DFT results

[r2SCAN] Ge5Sn (I-4m2): atomic volume = 24.8 Å^3/atom
[PBEsol] Au3Sb (Pmm2): bulk modulus K = 117 GPa
[rigid-ion Morse (force field)] Li2ScAlO4 (P-3m1) (remark: without LO-TO splitting): maximum zone-center phonon frequency (no LO-TO splitting) = 1095 cm^-1
[revTPSS] In2AlP2As (P3m1) (remark: doubtful: it includes the strain energy of another functional's geometry): formation energy per atom = -0.26 eV atom⁻¹
[MS2] orthorhombic Nb₃Hf₂ (Fmmm, No. 69), +1.5% biaxial strain in the (100) plane: DOS near E_F (about ±0.2 eV) = 1.552 states/eV per atom
[LDA] tetragonal TiScN₂ (P4/mmm, No. 123), at 15 GPa: DOS near E_F (about ±0.2 eV) = 0.261 states/eV per atom, average Fermi velocity = 7.149 10⁵ m/s
[PBE+D3(BJ)] trigonal SnVS₄ (P3m1, No. 156), spins alternating (10-10) planes: DOS near E_F (about ±0.4 eV) = 0.472 states/eV per atom, largest atomic spin magnetic moment = 0.877 μ_B, ΔE with respect to the FM-initialized state = 74.36 meV per V atom
[AM05] tetragonal CoAgCaAs₂ (I4̄m2, No. 119), -1% biaxial strain in the (001) plane: DOS near E_F (about ±0.4 eV) = 0.747 states/eV per atom, largest atomic spin magnetic moment = 1.169 μ_B
[PET-OMat-S (machine-learned potential)] trigonal Zn₅Hg₃Te₈ (P3m1, No. 156) (remark: without LO-TO splitting): maximum zone-center phonon frequency (no LO-TO splitting) = 179 cm^-1
[PBE] 2H-CuInO2 (P63/mmc) (remark: without LO-TO splitting): maximum zone-center phonon frequency (no LO-TO splitting) = 676 cm^-1 [expt.: CuInO2 (3-layer polytype, R-3m): highest zone-centre phonon 678 cm⁻¹ (powder, Raman)]
[r2SCAN+D3(BJ)] trigonal Ga₄TeSe₂S (P3m1, No. 156) (remark: doubtful: it includes the strain energy of another functional's geometry): formation energy per atom = -0.62 eV atom⁻¹
[r2SCAN] La2Sb (I4/mmm), -0.8% biaxial strain in the (001) plane: DOS near E_F (about ±0.2 eV) = 1.182 states/eV per atom
[r2SCAN+SOC] WC-type zirconium monotelluride, +0.75% biaxial strain in the (0001) plane (remark: doubtful): DOS near E_F (about ±0.2 eV) = 0.146 states/eV per atom
[PBE] Heusler Co2MnSi (Fm-3m): bulk modulus K = 221 GPa
[LDA (VWN)] C15 Ni₂Ca (Fd3̄m, No. 227), at 1.5 GPa: DOS near E_F (about ±0.2 eV) = 0.910 states/eV per atom
[rigid-ion Morse (force field)] orthorhombic Zn₃CaO₄ (Amm2, No. 38) (remark: without LO-TO splitting): maximum zone-center phonon frequency (no LO-TO splitting) = 714 cm^-1
[r2SCAN] orthorhombic Ta₃NbSi₄ (Pmm2, No. 25) (remark: doubtful: it includes the strain energy of another functional's geometry): formation energy per atom = -0.28 eV atom⁻¹
[HSE06@PBE] orthorhombic NbBiBa₂O₆ (Pmm2, No. 25): calculated bandgap = 2.75 eV [expt.: NbBiBa2O6 (double perovskite, R-3): band gap 2.8 eV (film, 300 K, UV-vis-NIR absorption)]
[PBE] InGaAlAs3 (P3m1) (remark: doubtful): elastic modulus C44 = 29.55 GPa, Poisson's ratio ν_H in the Hill approximation = 0.262, Vickers hardness predicted by an empirical model = 4.723 GPa, v_L (polycrystal) = 4.548 km/s, speed of sound (shear waves, polycrystal) = 2.581 km/s, Debye temperature (elastic) = 289.4 K
[PBE] low quartz (silica): calculated bandgap = 5.81 eV [expt.: band gap 8.9 eV (α-quartz)]
[MACE-MPA-0 (machine-learned potential)] orthorhombic Zr₂PbBaO₆ (Pmm2, No. 25), -1.5% uniaxial strain along [001]: strain energy per atom = 1.877 meV per atom, uniaxial stress (tension positive) = -2.765 GPa
[PET-OMat-S (machine-learned potential)] tetragonal MgKAs (P4/nmm, No. 129): elastic modulus C44 = 13.49 GPa, Poisson's ratio ν_H in the Hill approximation = 0.223, v_L (polycrystal) = 4.224 km/s, speed of sound (shear waves, polycrystal) = 2.523 km/s, Debye temperature (elastic) = 275.3 K
[PBE+rVV10L] orthorhombic CoFe₃B₂ (Fmm2, No. 42): magnetic moment = 1.06 Bohr magnetons per atom
[PBEsol] orthorhombic Pd₂Si (palladium silicide) (Pnnm, No. 58): atomic volume = 14.5 Å^3/atom [expt.: Pd2Si (P-62m): volume 13.94 Å³/atom (diffraction)]